Q: What does DFT (r2SCAN) give for hafnium mercury nitride (Hf₃Hg₂N₂) (R3̄m)?
A: The density is 14.50 g/cm³, the energy above competing phases is 57 meV/atom, the cohesive energy is 5.33 eV/atom and the states at Fermi level is 0.43 per eV per atom.

Task: estimate the DFT (r2SCAN) result for Al₂TiO₅ (aluminum titanate) (Pbam).
Answer: volume 11.5 Å³ per atom

Task: estimate the DFT (r2SCAN) result for the (210) facet of lanthanum silver tantalum oxide (LaAgTa₂O₇) (P4₁22).
Answer: surface energy 1.34 J/m²

Task: estimate the DFT (r2SCAN) result for Ta3Ru5B2 (P4/mbm).
Answer: formation energy -0.58 eV per atom

Task: estimate the DFT (r2SCAN) result for WOs2Ir (Cmcm).
Answer: volume 14.4 Å³ per atom

Task: estimate the hybrid DFT (HSE06) result for AlSi₁₂C₁₂NH (P3m1).
Answer: calculated band gap 1.32 eV

Task: estimate the DFT (r2SCAN) result for WNi6Sn (Pmmn).
Answer: shear modulus 86 GPa and Young's modulus 229 GPa

Q: What does r²SCAN+rVV10 give for tin oxide (Sn₅O₈) (P2₁/c)?
A: The formation energy is -1.79 eV per atom.

Task: estimate the hybrid DFT (HSE06) result for Ac₂SbAs (R3̄m).
Answer: calculated band gap 0.13 eV

Q: What does r²SCAN+rVV10 give for the Ba-La compound BaLa₈ (P3̄)?
A: The density is 5.77 g/cm³, the cohesive energy is 4.01 eV/atom and the states at Fermi level is 0.97 per eV per atom.

Q: What does r²SCAN+rVV10 give for the (001) facet of AlCaGeN₃ (P2₁)?
A: The semilocal ionisation energy is 4.47 eV and the semilocal electron affinity is 0.64 eV.

Q: What does r²SCAN+rVV10 give for lanthanum bismuth sulfide (La₃BiS₃) (P2₁3)?
A: The volume is 26.7 Å³ per atom.

Task: estimate the DFT (r2SCAN) result for the (001) facet of neodymium cobalt oxide (Nd₂CoO₄) (I4/mmm).
Answer: surface energy 1.11 J/m²

Q: What does DFT (r2SCAN) give for the (010) facet of barium calcium titanium oxide (BaCaTi₂O₆) (Pmc2₁)?
A: The surface energy is 1.04 J/m².

Task: estimate the hybrid DFT (HSE06) result for ThSiS₄ (I4₁/amd).
Answer: calculated band gap 2.58 eV

When Sb2S3 (Pnma) is measured, the volume is 24.30 Å³/atom (diffraction).
Task: estimate the HSE06+D3 result for Sb₂S₃ (antimony trisulfide) (R3̄m).
Answer: volume 23.0 Å³ per atom

Q: What does hybrid DFT (HSE06) give for Zr₃HfSr₂Ba₂O₁₂ (P2₁)?
A: The calculated band gap with spin-orbit coupling is 5.04 eV.

Q: What does DFT (r2SCAN) give for the (010) facet of Zn₁₂Cd₅Mg₁₂GeSe₃₀ (Cm)?
A: The surface energy is 0.44 J/m².

Q: What does DFT (r2SCAN) give for the (331) surface of TiVMnFe (F-43m)?
A: The surface energy is 2.27 J/m².

Q: What does r²SCAN+D4 give for Th₂N₃H₂ (R3̄m)?
A: The formation energy is -1.19 eV per atom.

Q: What does r²SCANh give for Mg15BeSnSi15As24P8 (P1)?
A: The volume is 22.6 Å³ per atom.

Task: estimate the hybrid DFT (HSE06) result for K4ZnO3 (Cc).
Answer: calculated band gap 3.01 eV

Task: estimate the r²SCAN+rVV10 result for Cs2GeCl4 (Fmm2).
Answer: magnetic moment 0.00 μB per atom

Q: What does DFT (r2SCAN) give for Hf₄Lu₄K₃CsO₁₆ (C2/m)?
A: The formation energy is -3.30 eV per atom.

Q: What does r²SCAN+U+rVV10 give for potassium copper oxide (KCu₃O₄) (Cmmm)?
A: The formation energy is -0.88 eV per atom.

Q: What does r²SCAN+rVV10 give for the (001) facet of potassium niobium selenide (KNbSe₂) (Cm) (remark: may be polar)?
A: The surface energy is 0.64 J/m².

Q: What does DFT (r2SCAN) give for the (101̄0) facet of Al₂W₄Ti₅B₄C₅ (P6₃/mmc)?
A: The work function is 4.01 eV.

Q: What does r²SCAN+rVV10 give for silver magnesium gallium telluride (AgMgGaTe₃) (Cm)?
A: The density is 5.17 g/cm³, the energy above competing phases is 31 meV/atom and the cohesive energy is 3.10 eV/atom.

Q: What does DFT (r2SCAN) give for Pt3In3Ge4 (Im-3m)?
A: The bulk modulus is 114 GPa.

Q: What does DFT (r2SCAN) give for tantalum palladium silicide (Ta₄₈PdSi₁₅) (P1)?
A: The formation energy is -0.45 eV per atom.

Task: estimate the HSE06+D3 result for LiMgCdAlTe4 (I-4).
Answer: calculated least direct gap 2.73 eV, calculated band gap with spin-orbit coupling 2.43 eV, density 4.70 g/cm³ and energy above competing phases 20 meV/atom

Task: estimate the DFT (r2SCAN) result for Ga₂SbAsSe₂ (P3m1).
Answer: bulk modulus 19 GPa